Hf$_6$C$_5$N (C2/m, monoclinic), dilute Co solute by PBEsol => heat of solution of Co 2.66 eV, heat of solution of Co at saturation 3.05 eV, change of volume by one atom of Co 7.9 Å³
InAsSe (Pnma, orthorhombic) by the study of doping limits (r2SCAN+rVV10, against HSE06's band edges) => n-type doping limit below the conduction-band bottom -0.09 eV, p-type doping limit above the valence-band top -0.12 eV
CaCrF$_6$ (R-3, rhombohedral) by r2SCAN+U => volume 14.3 Å³ per atom [expt.: volume 14.54 Å³/atom (diffraction)]
InHf$_4$N$_3$ (P6$_3$/mmc, hexagonal) by r2SCAN => energy of formation -1.55 eV per atom